DFT results

Experimentally, unstrained Mo (Im-3m) has a volume of 15.58 Å³/atom (diffraction). We ran DFT (LDA) on Mo (space group Im-3m) (+1.6% biaxial strain in the (111) plane) and found that its volume is 15.3 Å³ per atom. When InGaAl2N4 (space group P-42m) (at 5 GPa) is calculated with N12, the volume is 11.3 Å³ per atom. We ran MS-PBEl on rhombohedral RbCsHCl (space group R3m) and found that its volume is 38.2 Å³ per atom. When trigonal ZrLiCsF₆ (space group P312) is calculated with SevenNet-0 (machine-learned potential), the volume is 19.5 Å³ per atom. We ran HSE06+D3 on CdI2-type vanadium diiodide (-3% [1-100] uniaxial strain) and found that its volume is 32.9 Å³ per atom. Experimentally, Al (Fm-3m) has a volume of 16.60 Å³/atom (diffraction). We ran SevenNet-0 (machine-learned potential) on hexagonal aluminum (Al) (space group P6/mmm) and found that its volume is 17.0 Å³ per atom. When GeCl2 (space group Pnma) is calculated with HSE06+D3, the volume is 31.5 Å³ per atom. Measurements on Cd2As2O7 (C2/m) find a volume of 13.55 Å³/atom (293 K, diffraction). When monoclinic cadmium pyroarsenate (Cd₂As₂O₇) (space group C2/c) is calculated with MACE-MPA-0 (machine-learned potential), the volume is 14.5 Å³ per atom.